PBE+D3(BJ) run on antifluorite Li2Se finished: volume = 17 Å³ per atom; vs expt.: volume 18.05 Å³/atom (diffraction)
DFT (PBEsol) run on Ru1 Tl2 (No. 70) finished: volume = 20 Å³ per atom
DFT (PBE) run on face-centered cubic Tc finished: volume = 14 Å³ per atom; vs expt.: Tc (P63/mmc): volume 14.30 Å³/atom (diffraction)
rigid-ion Morse (force field) run on cuprite Cu2O, +1% biaxial strain in the (001) plane finished: volume = 13 Å³ per atom; vs expt.: unstrained Cu2O (Pn-3m): volume 12.96 Å³/atom (diffraction)
PET-OMAD-S (machine-learned potential) run on Ag1 Sn1 (No. 141) finished: volume = 21 Å³ per atom
TPSS run on Al1 Ga1 P1 Sb1 (No. 25), -2.4% uniaxial strain along [010] finished: volume = 25 Å³ per atom
PET-OMAD-S (machine-learned potential) run on Be4 S3 Se1 (No. 215) finished: volume = 15 Å³ per atom
DFT (r2SCAN) run on NiAs-type PtSn (P63/mmc) finished: volume = 20 Å³ per atom; vs expt.: volume 19.91 Å³/atom (diffraction)
DFT (PBE) run on L12 MgAg3 finished: volume = 18 Å³ per atom; vs expt.: volume 17.34 Å³/atom (diffraction)
DFT (r2SCAN) run on Al2 Rh1 Ru1 (No. 123), 1 + 1 superlattice finished: volume = 13 Å³ per atom
DFT (r2SCAN) run on Ta (No. 229), at 4.5 GPa finished: volume = 18 Å³ per atom; vs expt.: Ta (Im-3m) at ambient pressure: volume 18.06 Å³/atom (diffraction)
DFT (PBEsol) run on B1 ScAs, at 4 GPa finished: volume = 19 Å³ per atom; vs expt.: ScAs (Fm-3m) at ambient pressure: volume 20.39 Å³/atom (diffraction)